Calculated properties

[r²SCAN+rVV10] ZrSiTe (P4/nmm, tetragonal): highest mode slope = 4.7 cm-1/GPa, highest mode Gruneisen parameter = 0.50, least Gruneisen parameter of modes from 50 cm-1 = -0.1, bulk modulus = 36 GPa [experimental value: bulk modulus 40.9 GPa (single crystal, high-pressure single-crystal X-ray diffraction)]